PNO$_2$F$_6$ (space group Cmmm), pressurized to 0.5 GPa / HSE06+D3 (remark: doubtful: two programs disagree under rVV10) / lattice constant b: 6.984 Å
tetragonal Au1 Cu2 Mg1 (space group P4/mmm, #123) / PET-OMAD-S (machine-learned potential) / formation energy: -0.21 eV/atom
intermetallic Mg$_2$Y$_3$Ag (space group P4/mmm) / PBEsol+SOC / density of states within about 0.2 eV of the Fermi level: 1.072 states/eV per atom
CdI2-type SiS$_2$ (space group P-3m1), ε_[11-20] = -0.5%, uniaxial / HSE06+D3 / volume: 18.2 Å³/atom [lab value: unstrained SiS2 (I-42d): volume = 21.34 Å³/atom (diffraction)]